Computed values

* InSn2S4 (space group Cmmm): r2SCAN G 27 GPa, elastic modulus 69 GPa
* Th3Ni3Sb4 (space group #220): HSE06 calculated Eg 1.02 eV
* Sr2TiSiO6 (space group #225): r2SCAN incompressibility 209 GPa
* MgGaAlO4 (space group #91): r2SCAN atomic volume 9.6 Å³ per atom
* BaVO2(SeO3)F (space group #61): HSE06 calculated minimum direct band gap 4.57 eV
* CoNi2(10-11) surface (space group #166): r2SCAN WF 4.79 eV
* SnSe2 (space group P-1), (01-1) surface: r2SCAN+rVV10 surface energy γ 0.17 J m-2
* Cs2PtGe2 (space group P-1), (010) surface: r2SCAN+rVV10 surface energy γ 0.29 J m-2
* TaNb3N5 (space group Cm): PBEsol atomic volume 11.0 Å³ per atom
* NaPd3P6 (space group #15): PBEsol incompressibility 109 GPa
* Pr2PdTiO7 (space group #74): PBEsol G 90 GPa, elastic modulus 234 GPa
* BaLaHf2N4 (space group P4/nmm): r2SCAN volumetric mass density 8.33 g/cm3, E_coh 6.34 eV/atom, DOS at EF 0.156 per eV per atom
* AlAsO4 (space group #152): G0W0@r2SCAN (with r2SCAN's spin-orbit coupling added) calculated spin-orbit-corrected G0W0 minimum direct gap 8.08 eV, calculated minimum direct gap minus fundamental gap from G0W0 with spin-orbit coupling 0.08 eV
* NiCu4Ge (space group #129): r2SCAN volumetric mass density 9.07 g/cm3, energy relative to competing phases 42 meV per atom, E_coh 4.06 eV/atom, DOS at EF 0.43 per eV per atom
* Si3O3N2 (space group #36): HSE06 calculated Eg 6.57 eV
* Ir3CuBe4 (space group #229), hydrogen interstitial (H_i): r2SCAN (remark: in a cell of 16 atoms) binding energy Eb of one inserted H atom -0.50 eV, lattice volume expansion due to a single hydrogen interstitial 3.1 Å³
* ordered NaMg0.75Cd0.25H3 (space group #2): r2SCAN volumetric mass density 2.14 g/cm3, energy relative to competing phases 31 meV per atom, E_coh 2.15 eV/atom
* Y3Zr2Sn2Sb(001) surface (space group #139): r2SCAN surface energy γ 0.62 J m-2
* Na2PdSnSe4(100) surface (space group #140): r2SCAN surface energy γ 0.18 J m-2
* wurtzite CoO (space group #186): r2SCAN+U atomic volume 11.9 Å³ per atom; vs experiment: CoO (Fm-3m): volume = 9.68 Å³/atom (diffraction)
* NiAu2Pb6 (space group P-62m), (10-10) surface, slab: large: r2SCAN H adsorption energy (r2SCAN) 0.09 eV, DFT-r2SCAN CO adsorption energy -0.67 eV, r2SCAN adsorption energy of H relative to that of CO 0.77 eV
* Ti5C4O2 (space group C2/m), (001) surface: r2SCAN surface energy γ 0.83 J m-2
* La2TeO6 (space group P21): HSE06 calculated minimum direct band gap 5.03 eV, calculated band gap including spin-orbit coupling 5.02 eV; vs experiment: La2TeO6 (P212121): band gap = 4.3 eV (powder, diffuse reflectance), optical gap = 4.3 eV (roughly, at an unstated temperature, from a diffuse-reflectance Tauc plot, on a powder)
* Hg3Sb4Te4F28 (space group #2): HSE06 calculated Eg 0.51 eV
* ilmenite-type CoTiO3: r2SCAN+U formation energy per atom -2.51 eV/atom; vs experiment: formation enthalpy = -291.5 kcal/mol (298 K)
* HgCdBe3Se5 (space group Cc): r2SCAN+rVV10 calculated Eg 2.12 eV
* Ti2GeO6 (space group #9): r2SCAN atomic volume 13.3 Å³ per atom
* Sr3Lu2Si3O12 (space group #230): HSE06 calculated minimum direct band gap 5.27 eV
* ordered W0.5Mo0.5Si2 (space group #123): r2SCAN incompressibility 227 GPa
* B2 ScPd(221) surface: r2SCAN surface energy γ 1.45 J m-2
* SrCaN (space group C2/m), (40-1) surface: r2SCAN+rVV10 WF 2.66 eV
* Na3W7N12 (space group P-31m), neutral N vacancy, N-rich: r2SCAN formation enthalpy 1.37 eV